Calculations on K$_2$Mg$_2$AsSb (space group P4mm, No. 99) with DFT-PBEsol (remark: doubtful) yield a lattice thermal conductivity along the c axis at 300 K of 1.074 W/(m K). Calculations on In$_4$PAs$_3$ (space group P3m1, No. 156) with DFT-r2SCAN (remark: doubtful) yield a lattice thermal conductivity along the c axis at 300 K of 24.55 W/(m K). With DFT-PBEsol, we obtain for HgZnTe$_2$ (space group R3m, No. 160) (remark: doubtful) a lattice thermal conductivity along the c axis at 300 K of 1.939 W/(m K). With DFT-r2SCAN, we obtain for Mg$_2$HgZn$_3$Te$_6$ (space group P3m1, No. 156) (remark: doubtful) a lattice thermal conductivity along the c axis at 300 K of 1.376 W/(m K). With rev-vdW-DF2, we obtain for 3R-tungsten(IV) sulfide (+1.5% shear strain between [1-100] and [11-20]) (remark: doubtful: two programs disagree under rev-vdW-DF2) a lattice thermal conductivity along the c axis at 300 K of 3.208 W/(m K). In the lab, unstrained WS2 (P63/mmc) shows a thermal conductivity of 2.9 W/(m K) (along c, 295 K, frequency-domain thermoreflectance). With DFT-r2SCAN, we obtain for sodium metatantalate (space group R-3, No. 148) (remark: doubtful) a lattice thermal conductivity along the c axis at 300 K of 2.754 W/(m K). Calculations on KLi$_2$Bi (space group R-3m, No. 166) with DFT-PBEsol (remark: doubtful) yield a lattice thermal conductivity along the c axis at 300 K of 0.526 W/(m K). With DFT-r2SCAN, we obtain for LaGe$_2$TaO$_8$ (space group I-4m2, No. 119) (remark: doubtful: two programs disagree under PBEsol) a lattice thermal conductivity along the c axis at 300 K of 4.030 W/(m K). Calculations on ZrSnO$_4$ (space group I-4m2, No. 119) (+2.4% biaxial strain in the (001) plane) with DFT-r2SCAN (remark: doubtful: two programs disagree under PBEsol) yield a lattice thermal conductivity along the c axis at 300 K of 12.61 W/(m K). With r²SCAN+D3(BJ), we obtain for bismuth tellurium bromide (space group P6$_3$mc, No. 186) (remark: doubtful: two programs disagree under rev-vdW-DF2) a lattice thermal conductivity along the c axis at 300 K of 0.651 W/(m K). Measurements on BiTeBr (P3m1) find a thermal conductivity of 1.3 W/(m K) (295 K, less the electrons' part, experimental lattice part). With DFT-r2SCAN, we obtain for KAlSi (space group P6$_3$/mmc, No. 194) (remark: doubtful: two programs disagree under PBEsol) a lattice thermal conductivity along the c axis at 300 K of 2.763 W/(m K). Calculations on In$_7$P$_3$As$_4$ (space group R3m, No. 160) with DFT-PBEsol (remark: doubtful) yield a lattice thermal conductivity along the c axis at 300 K of 16.48 W/(m K). With DFT-r2SCAN, we obtain for Ga2Al5As5Bi2 (space group R3m) (remark: doubtful; metallic, and in good metals electrons carry most of the heat; the lattice part leaves out scattering by electrons, so may be too high) a lattice thermal conductivity along the c axis at 300 K of 5.306 W/(m K). Calculations on Ga$_3$SbAs$_2$ (space group I-4m2, No. 119) with DFT-r2SCAN (remark: doubtful: two programs disagree under PBEsol) yield a lattice thermal conductivity along the c axis at 300 K of 19.12 W/(m K). With DFT-r2SCAN, we obtain for In$_2$BiSb (space group P-4m2, No. 115) a lattice thermal conductivity along the c axis at 300 K of 6.175 W/(m K). With DFT-PBEsol, we obtain for GaAlN$_2$ (space group P3m1, No. 156) (remark: doubtful) a lattice thermal conductivity along the c axis at 300 K of 118.3 W/(m K).